HSE06 run on Li3YSe3 (space group R-3) finished: calculated band gap E_g = 3.4 eV
r²SCAN run on LaPt2Si2 (space group P4/nmm, #129) finished: calculated band gap E_g = 0.0 eV; vs observed: band gap 0 eV (a metal, no gap)
HSE06 run on Ba6TeSe5 (space group C2/m, #12) finished: calculated band gap E_g = 2.6 eV
HSE06 run on Li2ScPaTe4 (space group P2/m, #10) finished: calculated band gap E_g = 0.0 eV
r²SCAN+rVV10 run on La3GaO (space group C2/m) finished: calculated band gap E_g = 0.0 eV
HSE06 run on AgNpBr6 (space group C2/m, #12) finished: calculated band gap E_g = 0.8 eV
HSE06 run on NaTlCO3 (space group C2/m, #12) finished: calculated band gap E_g = 2.9 eV
HSE06 run on Zn2Mn2Nb2O9 (space group P-3c1, #165) finished: calculated band gap E_g = 3.2 eV